DFT (LDA) gives VHf3S8 in R-3m, No. 166 (remark: doubtful) an electronic DOS in a window of about ±0.4 eV centered on the Fermi energy of 0.354 states/eV per atom and a maximum spin magnetic moment on a single atom of 0.921 μB.

DFT-r2SCAN predicts that Cu3AgCo in R3m, No. 160 (-3% biaxial strain in the (0001) plane, other dimensions held) has a mean NN distance of 2.509 Å, a shortest Co–X distance (X in the first shell) of 2.506 Å and a maximum first-shell Co–neighbour separation r_max of 2.537 Å.

HSE06+D3 predicts that SOCl2 in P21/c, No. 14 has an a of 9.087 Å, a lattice parameter b of 5.944 Å, a lattice constant c of 7.863 Å, a crystal density of 1.888 g/cm^3, a mean NN distance of 1.744 Å and a conventional-cell β of 99.74 deg.

PET-OMat-S (machine-learned potential) predicts that InGaS2Se in Cm has an incompressibility of 23 GPa.

vdW-DF2 gives Ga5AgCu3 in I-4m2, No. 119 (remark: doubtful: it includes the strain energy of another functional's geometry) a formation energy of 0.1 eV/atom.

DFT (LDA) predicts that Mn2AlPt in P4/mmm (remark: not the ground state) has an electronic DOS in a window of about ±0.2 eV centered on the Fermi energy of 0.945 states/eV per atom, an average vF of 3.160 10⁵ m/s, a near-EF spin polarization of 1.04 % and a maximum spin magnetic moment on a single atom of 2.085 μB.

DFT-PBEsol gives Co3Pd in P-6m2, No. 187 a formation energy of 0.1 eV/atom.

AM05 gives anticotunnite Li2O (+1.5% biaxial strain in the (100) plane) an effective mass of electrons of 0.75 m₀.

DFT-r2SCAN predicts that PtCs4O4 in C2/m, No. 12 (+3% biaxial strain in the (001) plane, other dimensions held) has a mean NN distance of 2.407 Å, a shortest O–X distance (X in the first shell) of 1.953 Å and a maximum first-shell O–neighbour separation r_max of 1.953 Å.

r2SCAN+D3(BJ) predicts that C18H10F6 in P-1, No. 2 (at 4 GPa) has a calculated electronic band gap of 1.0 eV.

DFT-r2SCAN predicts that MnCa2Se3 in Cmcm, No. 63 (spins ferromagnetic) has a net magnetization of 0.8 Bohr magnetons per atom.

DFT-HSE06 predicts that LaCdIn2Al4 in P4/mmm (+1.5% uniaxial strain along [110]) has an electronic DOS in a window of about ±0.2 eV centered on the Fermi energy of 0.296 states/eV per atom.

r2SCAN+D3(BJ) gives Cd5SeTe4 in I-4, No. 82 (+6.75% shear strain between [110] and [001]) a calculated minimum direct energy gap of 0.910 eV. When unstrained Cd5SeTe4 (alloy, F-43m) is measured, the band gap is 1.43 eV (photoluminescence).

DFT-HSE06 predicts that Al2CuTi in P4/mmm, No. 123 (remark: doubtful: it includes the strain energy of another functional's geometry) has a formation energy of -0.4 eV/atom.

DFT-r2SCAN predicts that ZnSn2PbTe4 in Pmm2, No. 25 (at 0.5 GPa) has a maximum first-shell Te–neighbour separation r_max of 3.461 Å and a change in cell volume of -1.634 %.

DFT-r2SCAN gives AlNi in P213, No. 198 a crystal density of 5.941 g/cm^3, a mean NN distance of 2.389 Å, an a of 4.575 Å and a smallest separation between any nickel atom and another atom of 2.389 Å. As measured, AlNi (B2, Pm-3m) has a density of 5.9 g/cm³.